C10H8N14O10 (P-1): calculated and measured properties

### Volume
| source | value | notes |
|---|---|---|
| measured | 10.41 Å³/atom | 173 K, diffraction |
| r2SCAN+rVV10 | 10 Å³/atom | calculated |